PBE+D3(BJ) gives MoSSe (space group P3m1) (-0.5% biaxial strain in the (0001) plane) a length of lattice vector a of 3.195 angstrom, a unit cell dimension c of 24.83 angstrom, a mass density of 6.264 g/cc, a nearest-neighbor distance averaged over all atoms of 2.451 angstrom, a shortest center-to-vertex distance in the Se coordination polyhedron of 2.512 angstrom and a longest center-to-vertex distance in the Se coordination polyhedron of 2.521 angstrom. When MoSSe (P3m1) is measured, a = 3.25 Å (film, 1 layer, 13 K, STM height profile).
DFT-r2SCAN gives Nb4TiCN4 (space group C2/m) (+2% uniaxial strain along [100]) a length of lattice vector a of 10.55 angstrom, a b lattice parameter of 3.079 angstrom, a unit cell dimension c of 7.642 angstrom, a mass density of 7.560 g/cc, a nearest-neighbor distance averaged over all atoms of 2.158 angstrom and a shortest center-to-vertex distance in the N coordination polyhedron of 2.131 angstrom.